C3H5N (Pnma): calculated and measured properties

Volume. In the lab it is 10.02 Å³/atom (100 K, diffraction). Calculations give 9.13 Å³/atom with r2SCAN+rVV10.